PBEsol+D3(BJ) gives calcium magnesium oxide (No. 129) a cell volume per atom of 12.4 Å3/atom.
GGA-PBEsol predicts that ilmenite-type sodium niobate (ε_biax = +1% in the (0001) plane) has a cell volume per atom of 13.0 Å3/atom. As measured, unstrained NaNbO3 (R-3) has a volume of 12.83 Å³/atom (diffraction).
HSE06 hybrid DFT predicts that Au4SnSiBi4 (No. 6) (ε_biax = +1.5% in the (001) plane) has a cell volume per atom of 26.4 Å3/atom.
SevenNet-0 (machine-learned potential) gives Na5H4Cl (No. 71) a cell volume per atom of 16.6 Å3/atom.
GGA-PBEsol predicts that In5Mg3Pd4 (No. 215) has a cell volume per atom of 20.9 Å3/atom.
HSE06 hybrid DFT gives CoFe2Si (No. 119) (remark: doubtful: this method may have relaxed the cell to another structure than the given one) a cell volume per atom of 11.5 Å3/atom.
HSE06 hybrid DFT predicts that Ni4Cr (No. 87) has a cell volume per atom of 10.4 Å3/atom.
HSE06 hybrid DFT predicts that Cu8PtNi (No. 83) has a cell volume per atom of 12.2 Å3/atom.
PET-OMat-S (machine-learned potential) predicts that AlNiHf2 (No. 25) has a cell volume per atom of 17.6 Å3/atom.
MACE-MPA-0 (machine-learned potential) predicts that calcium selenide (No. 194) has a cell volume per atom of 32.3 Å3/atom.
PET-OMat-S (machine-learned potential) gives AlRhRuMo5 (No. 25) a cell volume per atom of 15.1 Å3/atom.
r2SCAN meta-GGA predicts that AlAuLa4 (No. 123) has a cell volume per atom of 29.5 Å3/atom.
HSE06 hybrid DFT predicts that Hg2MgTe3 (No. 44) has a cell volume per atom of 34.8 Å3/atom.
SevenNet-l3i5 (machine-learned potential) gives GaInFeMn (No. 47) (ε_biax = -3% in the (010) plane) (remark: doubtful: it relaxed to a cell whose proportions differ from the given one's by over 8%) a cell volume per atom of 14.7 Å3/atom.
SCAN predicts that ZrMn2 (I4/mmm) has a cell volume per atom of 14.0 Å3/atom.
HSE06 hybrid DFT predicts that In2Ga3As4Sb (R3m) (+2% biaxial strain in the (0001) plane) has a cell volume per atom of 27.2 Å3/atom.
GGA-PBEsol gives PdAu2 (C2/m) a cell volume per atom of 16.1 Å3/atom.
r²SCAN+SOC gives HfInPd2 (No. 65) a cell volume per atom of 18.1 Å3/atom.
HSE06 hybrid DFT gives ZnCo4La2Ge3 (No. 115) a cell volume per atom of 16.5 Å3/atom.
r2SCAN meta-GGA predicts that Ti2Rh (Fd-3m) has a cell volume per atom of 15.1 Å3/atom.
TM gives A15 V3Ge a cell volume per atom of 13.2 Å3/atom. When V3Ge (Pm-3n) is measured, the volume is 13.55 Å³/atom (diffraction).
GGA-PBEsol gives GaAlIn3Sb5 (No. 8) a cell volume per atom of 32.2 Å3/atom.
DFT-LDA predicts that ScCuGeS4 (No. 82) has a cell volume per atom of 21.1 Å3/atom.
r2SCAN meta-GGA predicts that PbHgCu2S4 (No. 121) (under 4 GPa pressure) has a cell volume per atom of 21.0 Å3/atom.
GGA-PBEsol predicts that 15R-SiC (R3m) (at 10 GPa) has a cell volume per atom of 9.9 Å3/atom. In experiments on SiC (P3m1) at ambient pressure, the volume is 10.33 Å³/atom (diffraction).
r2SCAN meta-GGA gives YAlGe (P21/m) a cell volume per atom of 20.3 Å3/atom. As measured, YAlGe (Cmcm) has a volume of 20.31 Å³/atom (diffraction).
GGA-PBEsol gives B6P2AsSb3 (No. 156) a cell volume per atom of 14.9 Å3/atom.
DFT-LDA gives Ag2CdSiS2Se2 (Fmm2) a cell volume per atom of 22.8 Å3/atom.
PET-OMAD-S (machine-learned potential) gives WZr3Si2 (No. 42) a cell volume per atom of 17.4 Å3/atom.
r2SCAN meta-GGA predicts that InCuAg2 (No. 139) has a cell volume per atom of 16.9 Å3/atom.
rVV10 gives Y2MgTe4 (No. 166) a cell volume per atom of 32.8 Å3/atom.
HSE06+D3 gives PtN2O2 (No. 166) (under 1 GPa pressure) a cell volume per atom of 13.3 Å3/atom.